Computed values

Within PBEsol, Mg4Zn3O7 (R-3m) is found to have a volume per atom of 9.5 Å³ per atom.

cubic BaCl2 (Fm-3m) (+1.5% uniaxial strain along [001], other dimensions held) was studied in GW (G0W0@PBE), where its calculated min. direct gap equals 7.752 eV.

TaTiC2 (R-3m) was studied in PBEsol, where its in-plane ρ_0 × λ (⊥ c) equals 9.532 10⁻¹⁶ Ω m² and its ρ × λ parallel to the c axis equals 9.084 10⁻¹⁶ Ω m².

TaWMo2P4 (Pmm2) (-1.6% biaxial strain in the (001) plane) was studied in r2SCAN, where its volume per atom equals 14.5 Å³ per atom.

Within PBEsol, MoVZrSi6 (P2) (+0.8% biaxial strain parallel to (001)) is found to have a cell parameter a of 4.737 Å, a length of lattice vector b of 6.550 Å, a cell parameter along the c axis of 4.714 Å, a mass per unit volume of 5.302 g/cm^3, a mean nearest-neighbor separation of 2.535 Å and a minimum distance from Mo to its nearest neighbors of 2.545 Å.

α-cristobalite SiO2 (P4_12_12) (+2.25% [110]/[001] shear strain) was studied in BKS (force field) (remark: without LO-TO splitting), where its highest phonon wavenumber at q = 0 (without LO–TO splitting) equals 1236 cm^-1. Measurements on unstrained SiO2 (P41212) find a highest zone-centre phonon of 1196 cm⁻¹ (powder, infrared spectroscopy).

Within PBEsol, Al2GaInSe6 (R3) (uniaxial strain ε = +2% along [11-20]) is found to have a volume per atom of 21.9 Å³ per atom.

Within LDA, Ag6AlSb (Pmm2) is found to have a density of states N(E) averaged over approximately E_F ± 0.2 eV of 0.249 states/eV per atom.

Al3In2BN6 (P3m1) was studied in r2SCAN, where its formation enthalpy equals -0.71 eV/atom.

Within PBE, anti-Ruddlesden-Popper Sr4Sb2O is found to have a calculated min. direct gap of 1.108 eV.

Within vdW-DF2, ZnSiO3 (C2/m) (-2.4% (010) biaxial strain, out-of-plane dimension fixed) is found to have a calculated min. direct gap of 3.006 eV.

Within PBE+U, Pb5Ir3Gd2 (Cmc2_1) is found to have a magnetic moment per atom of 1.43 μB/atom.

Within WC, Nb2TaB2 (P4/mbm) (+4.5% (001) biaxial strain, out-of-plane dimension fixed) is found to have a density of states N(E) averaged over approximately E_F ± 0.2 eV of 0.339 states/eV per atom.

Within PBEsol, alpha-Al2O3 is found to have a structural energy difference relative to the C2/m form of -38.69 meV per atom.

Within PBEsol, Nb3Ta2N5 (R-3m) is found to have a formation enthalpy of -1.16 eV/atom.

Cu3YBa2O8 (P4/mmm) (P = 8 GPa) was studied in MACE-MPA-0 (machine-learned potential), where its volume per atom equals 12.2 Å³ per atom.

Within LDA, Zn3CdS3Se (Cm) (remark: doubtful: it includes the strain energy of another functional's geometry) is found to have a formation enthalpy of -0.74 eV/atom.

orthorhombic NiGe (+2% biaxial strain parallel to (010)) was studied in PBE, where its density of states N(E) averaged over approximately E_F ± 0.2 eV equals 0.352 states/eV per atom, its energy difference ΔE with respect to the unstrained lattice equals 4.810 meV per atom and its mean in-plane stress (negative in compression) equals 2.203 GPa.

Zr3Hf3C4 (P3m1) was studied in r2SCAN+rVV10 (remark: doubtful: it includes the strain energy of another functional's geometry), where its formation enthalpy equals -0.91 eV/atom.

Within MACE-MPA-0 (machine-learned potential), CoPd2Ni (P4/mmm) (+3% biaxial strain in the (110) plane) is found to have a volume per atom of 13.9 Å³ per atom.

Within PBEsol, ZnCdAsI (R3m) (-2% biaxial strain parallel to (0001)) is found to have a wavenumber of the lowest-lying optical phonon at the Brillouin zone centre (negative if imaginary) of 36.89 cm^-1.

Within r2SCAN, hcp Ni (P6_3/mmc) (remark: doubtful) is found to have a magnetic moment per atom of 0.76 μB/atom. Experiment gives Ni (Fm-3m) a saturation moment per atom of 0.6 μB (bulk value).

Within PET-OMat-S (machine-learned potential), Sn3ScSi4 (Pm-3m) (+0.75% biaxial strain parallel to (001)) is found to have an energy difference ΔE with respect to the unstrained lattice of 1.008 meV per atom and a mean in-plane stress (negative in compression) of 0.879 GPa.

Be3HgS2Se2 (Pmm2) was studied in r2SCAN, where its mass per unit volume equals 5.085 g/cm^3, its mean nearest-neighbor separation equals 2.223 Å, its cell parameter a equals 3.651 Å, its length of lattice vector b equals 3.685 Å, its cell parameter along the c axis equals 10.91 Å and its ⟨d_NN⟩ (Be site, 4-fold coordination) equals 2.198 Å.

GaAlP2 (Cm) (-0.8% biaxial strain in the (001) plane) was studied in GFN1-xTB (tight binding), where its volume per atom equals 21.7 Å³ per atom.

Within vdW-DF-cx, Zn5MgSe3Te3 (P3m1) (+3.38% [11-20]/[0001] shear strain) is found to have an energy difference ΔE with respect to the unstrained lattice of 1.319 meV per atom and a τ_shear of 0.477 GPa.

Within r2SCAN, alpha-Mg (P = 2 GPa) (remark: doubtful) is found to have a Fermi-surface average of v_F of 9.174 10⁵ m/s.

Within PBE, Al2BiLaO6 (R32) is found to have an effective mass of electrons of 0.31 m₀.

TlPt5Si (P4/mmm) (+2.25% biaxial strain parallel to (001)) was studied in PBEsol, where its calculated electronic band gap equals 0.00 eV.

Within PET-MAD-S 1.6 (machine-learned potential), LiPTe2 (R3m) (remark: without LO-TO splitting) is found to have a highest phonon wavenumber at q = 0 (without LO–TO splitting) of 342 cm^-1.

Sn2CGe (Pmm2) was studied in LDA, where its B_0 equals 79 GPa.

Cd3SSeTe (P3m1) was studied in SevenNet-0 (machine-learned potential), where its volume per atom equals 30.6 Å³ per atom.